Computed values

Crystal & Space group & System & Functional & Remark & Result & experiment \\
\hline
PtCu2 & I41/amd & (001) surface, 16.7 Å film & MEAM (force field) & - & specific surface energy 2.01 J m⁻² & - \\
trigonal HfTa$_{2}$Nb$_{3}$C$_{6}$ & P3m1, #156 & N$_{\mathrm{C}}$ (site 5 of 6), 1 in 24 & hybrid DFT (HSE06) & - & near-Fermi-level density of states (DOS, window half-width ≈ 0.4 eV) 0.252 states/eV per atom & - \\
Ir5Pt & Cmmm & (010) surface, 11.6 Å film & vdW-DF-cx & - & vacuum work function 5.23 eV & - \\
tetragonal Pd$_{5}$HgP & P4/mmm, #123 & neutral Vac$_{\mathrm{Hg}}$, 28-atom cell, from the pure elements & DFT (r2SCAN) & - & defect formation energy 2.23 eV & - \\
HfVS2Te2 & P2/m & - & rev-vdW-DF2 & - & cell volume per atom 23.3 Å³/atom & - \\
tetragonal ordered Ba$_{0.8}$Ca$_{0.2}$F$_{2}$ & I4/m, #87 & neutral Vac$_{\mathrm{Ba}}$, 30-atom cell & DD-r2SCANH & doubtful & calculated widest gap in the density of states around E$_{F}$ 6.768 eV & - \\
monoclinic In$_{2}$Te$_{5}$ & C2/m, #12 & isolated sheet, 1 layer & r2SCAN+D3(BJ) & - & cleavage energy 0.31 J m⁻² & - \\
orthorhombic BaCoO$_{3}$ & Cmcm, #63 & (010) surface plane, 9.6 Å film & hybrid DFT (HSE06) & - & VBM depth below vacuum 5.15 eV & - \\
rhombohedral Zr$_{2}$Mo$_{2}$C$_{3}$ & R3m, #160 & (11$\bar{2}$0) surface plane, 4.7 Å film & PET-OMAD-S (machine-learned potential) & - & specific surface energy 2.71 J m⁻² & - \\
trigonal NbW$_{3}$Se$_{5}$Te$_{3}$ & P3m1, #156 & neutral Vac$_{\mathrm{Se}}$ (site 1 of 5), 36-atom cell & r2SCAN+rVV10 & - & average outward displacement of the defect's nearest neighbors -0.124 Å; displacement d$_{max}$ of the most displaced host atom 0.140 Å & - \\
trigonal ordered Hf$_{0.5}$Zr$_{0.5}$As$_{0.5}$P$_{0.5}$ & P$\bar{3}$m1, #164 & neutral Vac$_{\mathrm{Zr}}$, 32-atom cell, from the pure elements & DFT (PBEsol) & doubtful & defect formation energy 4.24 eV & - \\
tetragonal Nb$_{5}$MoSn$_{2}$ & P$\bar{4}$m2, #115 & - & hybrid DFT (HSE06) & - & near-Fermi-level density of states (DOS, window half-width ≈ 0.4 eV) 0.801 states/eV per atom & - \\
BaSrGeAs2 & P21 & - & hybrid DFT (HSE06) & doubtful: it includes the strain energy of another functional's geometry & energy of mixing ΔE$_{mix}$ (reference states: Ba$_{2}$GeAs$_{2}$ and Sr$_{2}$GeAs$_{2}$, both in space group P21/c) 6.228 meV atom⁻¹ & - \\
rhombohedral Mg$_{4}$Pt$_{2}$PdAg & R$\bar{3}$m, #166 & - & DFT (PBEsol) & - & near-Fermi-level density of states (DOS, window half-width ≈ 0.2 eV) 0.331 states/eV per atom; Hill shear modulus 28.31 GPa; Young's modulus (Voigt–Reuss–Hill average) 78.15 GPa; stiffness matrix element C11 181.8 GPa; stiffness matrix element C12 83.21 GPa; stiffness matrix element C13 61.51 GPa & - \\
tetragonal Sc$_{2}$VIr$_{5}$B$_{2}$ & P4/mbm, #127 & Mn$_{\mathrm{Ir}}$ (4-fold site), 1 in 20 & PBEsol+DMFT & - & highest long-lived on-site d-electron moment in the paramagnetic (PM) phase 0.627 μ_B; maximum equal-time d-shell moment 1.885 μ_B & - \\
ε-In$_{2}$S$_{3}$ & - & - & MACE-MPA-0 (machine-learned potential) & - & cell volume per atom 22.6 Å³/atom & volume 21.83 Å³/atom (diffraction) \\
orthorhombic NbPdSi & Pnma, #62 & (110) surface plane, 9.7 Å film & TM & doubtful: it includes the strain energy of another functional's geometry & specific surface energy 2.71 J m⁻² & - \\
orthorhombic BaMgO$_{2}$ & Pnma, #62 & - & DFT (r2SCAN) & - & bulk modulus K 94 GPa & - \\
MoWCo4Ni2 & Cmmm & - & DFT (r2SCAN) & - & mean Mo–neighbor distance (12 nearest neighbors) 2.525 Å & - \\
tetragonal PrBi$_{2}$O$_{4}$I & P4/mmm, #123 & neutral Vac$_{\mathrm{I}}$, 32-atom cell & DFT (PBEsol) & doubtful & near-Fermi-level density of states (DOS, window half-width ≈ 0.4 eV) 0.811 states/eV per atom & - \\
monoclinic TlCl$_{3}$ & C2/m, #12 & - & DFT (LDA) & - & calculated VBM–CBM gap 2.12 eV & - \\
orthorhombic Fe$_{5}$As$_{4}$ & Imm2, #44 & - & hybrid DFT (HSE06) & - & near-Fermi-level density of states (DOS, window half-width ≈ 0.4 eV) 0.280 states/eV per atom; spin polarisation of the electronic states near the Fermi level 7.24 %; largest on-site spin moment 3.076 μ_B & - \\
rhombohedral CsCdN$_{3}$O$_{6}$ & R3, #146 & neutral Vac$_{\mathrm{N}}$, 33-atom cell, from the pure elements & DFT (r2SCAN) & - & defect formation energy 1.27 eV & - \\
orthorhombic CsK$_{2}$I$_{2}$Br & Cmmm, #65 & - & DFT (r2SCAN) & - & cell volume per atom 47.9 Å³/atom & - \\
tetragonal perovskite SrHfO$_{3}$ & - & In$_{\mathrm{Hf}}$, 1 in 6 & DFT (PBEsol) & - & net magnetic moment of the simulation cell (spin only) 0.979 μ_B; largest on-site spin moment 0.169 μ_B & - \\
monoclinic Cs$_{3}$TlGa$_{2}$O$_{6}$ & C2/m, #12 & - & SevenNet-0 (machine-learned potential) & - & cell volume per atom 16.5 Å³/atom & - \\
Sc2IrAg & Fm-3m & - & DFT (r2SCAN) & - & near-Fermi-level density of states (DOS, window half-width ≈ 0.2 eV) 0.539 states/eV per atom; average Fermi velocity 5.176 10⁵ m/s & - \\
triclinic ordered Ta$_{0.5}$Nb$_{1.5}$O$_{5}$ & P1, #1 & neutral Vac$_{\mathrm{Nb}}$ (site 2 of 3), 28-atom cell & hybrid DFT (HSE06) & - & average outward displacement of the defect's nearest neighbors -0.272 Å; displacement d$_{max}$ of the most displaced host atom 1.426 Å & - \\
orthorhombic In$_{4}$NP$_{3}$ & Pmm2, #25 & neutral Vac$_{\mathrm{In}}$ (next to 1 N), 32-atom cell & DFT (LDA) & - & calculated HOMO-LUMO gap 0.000 eV & - \\
Co2Cu2Al & I4/mmm & (001) surface, 14.2 Å film & HISS & doubtful & vacuum work function 4.46 eV & - \\
tetragonal Ti$_{3}$Fe$_{4}$Ga & P4/mmm, #123 & neutral Vac$_{\mathrm{Fe}}$ (8-fold site), 32-atom cell, from the pure elements & DFT (PBEsol) & doubtful: a label or description may not fit the structure that was computed & defect formation energy 1.05 eV & - \\
orthorhombic ordered BaSe$_{0.25}$Te$_{0.75}$ & Cmmm, #65 & - & AM05 & doubtful & electron band mass 0.32 m_e & - \\